Computed values

With rVV10, we obtain for a sheet of SnTiNb2S8 in Cm (2 layers) a work function φ of 5.9 eV. With DFT (PBEsol), we obtain for a lanthanum-on-hafnium substitution (LaHf) in TiHf<sub>2</sub>GeO<sub>8</sub> in P2/m, #10 (1/4 substitution) a computed gap between the highest occupied and lowest unoccupied levels of 0.669 eV. With rev-vdW-DF2, we obtain for a 2D sheet of Sb<sub>2</sub>S<sub>2</sub>Te in R-3m, #166 (thickness of 3 layers) a computed E<sub>g</sub> (direct) of 0.812 eV. With DFT (PBEsol), we obtain for a (110)-oriented Au<sub>4</sub>PdCa<sub>5</sub> surface in P4/mmm, #123 (slab thickness = 7.5 Å) a surface energy γ of 0.7 J/m2. In the lab, bulk LiO (P63/mmc) shows an optical gap of 3.0 eV (powder, 295 K, UV/Vis diffuse reflectance). With HSE06 hybrid DFT, we obtain for a (001)-oriented LiO surface in Pnma, #62 (slab thickness = 6.2 Å) a computed E<sub>g</sub> (direct) of 4.017 eV. With DFT (PBEsol), we obtain for Zn<sub>2</sub>CdMg<sub>2</sub>Se<sub>5</sub> in Imm2, #44 a minimum optical phonon frequency ω<sub>min</sub> at the Γ point (imaginary modes negative) of 43.68 cm⁻¹. Calculations on VMoNb<sub>2</sub>S<sub>8</sub> in P-6m2, #187 with LDA (VWN) yield an electronic density of states near the Fermi level (within about 0.4 eV) of 0.542 states/eV per atom, a spin polarization around the Fermi energy of -3.09 % and a highest spin moment of any atom of 0.555 Bohr magnetons. With BEEF-vdW, we obtain for a lead-on-silicon substitution (PbSi) (site 4 of 6) in Sn<sub>2</sub>Ge<sub>2</sub>Si<sub>3</sub> in Cm, #8 (1/18 substitution) (remark: doubtful: it includes the strain energy of another functional's geometry) a substitution energy E<sub>sub</sub> of 0.5 eV. Calculations on neutral zirconium on the lutetium site (ZrLu) (site 1 of 2) in Zr<sub>3</sub>Lu<sub>4</sub>O<sub>12</sub> in P-1, #2 (supercell of 38 atoms) with HSE06 hybrid DFT yield a computed largest gap near E<sub>F</sub> of 4.514 eV, a computed gap between the highest occupied and lowest unoccupied levels of 1.272 eV, a net magnetic moment of the simulation cell (spin only) of 1 Bohr magnetons and a highest spin moment of any atom of 0.281 Bohr magnetons. Calculations on a (001)-oriented film of Rh<sub>2</sub>Ir (t ≈ 11 Å, outermost Ir atoms replaced with Cu) with HSE06 hybrid DFT yield an electronic density of states near the Fermi level (within about 0.2 eV) of 0.897 states/eV per atom. Calculations on Zr<sub>4</sub>YO<sub>9</sub> in P1, #1 with r2SCAN meta-GGA yield an a-axis length of 5.196 Å, a unit-cell edge length b of 6.048 Å and a unit-cell edge length c of 6.313 Å. Calculations on an iodine-on-selenium substitution (ISe) in NiAs-type TiSe (1/18 substitution) with PET-OMAD-S (machine-learned potential) yield a substitution energy E<sub>sub</sub> of 2.1 eV. With r2SCAN meta-GGA, we obtain for a neutral palladium monovacancy (VPd) (site 4 of 4) in Cu<sub>2</sub>Pd<sub>9</sub>Mg in P4/mmm, #123 (supercell of 48 atoms) a mean outward relaxation of the nearest neighbours around the defect of -0.048 Å and a max. displacement of host atoms of 0.102 Å. Calculations on a (100)-oriented film of ZrMn<sub>2</sub>Ge<sub>2</sub> (thickness t ≈ 8 Å (ordered-cell indices), Fe substitution at the outermost Mn sites) with DFT (PBEsol) yield an electronic density of states near the Fermi level (within about 0.2 eV) of 0.774 states/eV per atom, a spin polarization around the Fermi energy of -14.95 % and a highest spin moment of any atom of 2.035 Bohr magnetons. With r2SCAN meta-GGA, we obtain for RuCo2Cu4Au2 in Immm (remark: doubtful) an electronic density of states near the Fermi level (within about 0.4 eV) of 0.622 states/eV per atom. Calculations on Y2Co3Ge in R-3m with PBEsol+DMFT yield a maximum long-time d-shell magnetic moment in the paramagnetic phase of 0.249 Bohr magnetons and a maximum equal-time d-shell moment of 1.447 Bohr magnetons. Calculations on a (010)-oriented ordered Zr<sub>0.5</sub>Ti<sub>0.5</sub>O<sub>2</sub> surface in P2/c, #13 (slab thickness = 5.1 Å) with DFT (PBEsol) yield an electron affinity (EA) of 4.3 eV. Calculations on a (010)-oriented Ga<sub>2</sub>Ag<sub>7</sub>Au<sub>2</sub> surface in C2/m, #12 (slab thickness = 4.0 Å) with DFT (PBEsol) (remark: doubtful) yield an electronic density of states near the Fermi level (within about 0.2 eV) of 0.369 states/eV per atom. With r2SCAN meta-GGA, we obtain for a manganese-on-indium substitution (MnIn) in ZnGaInO<sub>4</sub> in R3m, #160 (1/7 substitution) a net magnetic moment of the simulation cell (spin only) of 4 Bohr magnetons and a highest spin moment of any atom of 3.566 Bohr magnetons. With optB88-vdW, we obtain for neutral gold on the copper site (AuCu) (next to 1 Au and 11 Cu) in Cu<sub>4</sub>Au in Immm, #71 (35-atom host supercell, Cu-rich regime) (remark: doubtful: it includes the strain energy of another functional's geometry) a defect formation enthalpy ΔH<sub>f</sub> of 0.2 eV. Calculations on Al<sub>12</sub>NiCu in R-3, #148 with DFT (PBEsol) yield an electronic density of states near the Fermi level (within about 0.4 eV) of 0.398 states/eV per atom and an enthalpy of mixing ΔH<sub>mix</sub> from the R-3 end members NiAl<sub>6</sub> and CuAl<sub>6</sub> of -0.438 meV atom⁻¹. Calculations on a (110)-oriented PdCo<sub>5</sub> surface in P4/mmm, #123 (slab thickness = 7.2 Å) with r2SCAN meta-GGA yield an electronic density of states near the Fermi level (within about 0.2 eV) of 0.833 states/eV per atom, a spin polarization around the Fermi energy of -59.10 % and a highest spin moment of any atom of 2.092 Bohr magnetons. With r2SCAN+SOC, we obtain for a neutral Pt vacancy (5-fold site) in Ca2Pt3InAl4 in P-4m2 (30-atom cell, from the pure elements) (remark: doubtful: it includes the strain energy of another functional's geometry) a defect formation enthalpy ΔH<sub>f</sub> of 3.4 eV. With vdW-DF3-opt2, we obtain for a neutral indium monovacancy (VIn) in InAg<sub>2</sub>Sr<sub>5</sub> in Fmmm, #69 (supercell of 32 atoms) an electronic density of states near the Fermi level (within about 0.4 eV) of 0.824 states/eV per atom.